Compound, Symmetry, Case, observed, Theory, Remark, Volume per atom [A^3/atom]
B2 MnPd, Pm-3m, +2.4% biaxial strain in the (001) plane, unstrained MnPd (Pm-3m): volume = 15.63 Å³/atom (diffraction), PBEsol, not the ground state, 14.5
LaAgGa2, R-3m, -, -, HSE03, -, 22.8
Ca3Pt4Zn, I4/mmm, -, -, r2SCAN, -, 18.7
AgSnI3, "P1, no. 1", -, -, WC, doubtful, 34.9
FrRbAg2Te2, C2/m, -, -, HSEsol, -, 35.4
ScBi2SbS6, "P1, no. 1", +2.4% uniaxial strain along [001], -, PET-OMAD-S (machine-learned potential), -, 25.6
PtNi, "R-3m, no. 166", -, -, PBEsol, -, 13.0
zinc-blende ZnS, -, -2% uniaxial strain along [001], unstrained ZnS (F-43m): volume = 20.51 Å³/atom (diffraction), r2SCAN, -, 19.5
Li2AlIrO4, "P2/m, no. 10", +1% biaxial strain in the (100) plane, -, r2SCAN, -, 9.1
FrCsAt2, "P4/mmm, no. 123", +1.6% biaxial strain in the (001) plane, -, PBEsol, -, 51.3
MoPd4, R-3m, -1.5% biaxial strain in the (0001) plane, -, PBEsol, -, 14.3
Ti3Te2Se, "R32, no. 155", -, -, PBEsol, -, 19.1
ReWS3Se, "P3m1, no. 156", -, -, LDA, -, 17.5
gold, "Fm-3m, no. 225", -, volume = 16.96 Å³/atom (diffraction), EAM (force field), -, 17.9
Zn2SnSeS3, "Cm, no. 8", -, -, HSE06, -, 23.8
full-Heusler Ba2AuSb, -, -, -, PBEsol, -, 33.6
Si3GeN4O2, "P1, no. 1", -, -, PBEsol, -, 12.4
ZrNb2N, "P4/nmm, no. 129", -, -, PET-OMAD-S (machine-learned potential), -, 15.0
Zr2VN3, C2/m, -, -, PBEsol, -, 10.9
Pb3SSe2, P-3m1, -, -, PBEsol, -, 27.5
MgYAu2Zn2, P-3m1, -, -, SCAN+rVV10, -, 18.3
YAuAl2, "Cmcm, no. 63", -, -, PBEsol, -, 19.0
Rb2PbI4, "C2/m, no. 12", -, -, PBEsol, -, 43.8
ZrTaNb2, "Fm-3m, no. 225", -, -, HSE06, -, 18.9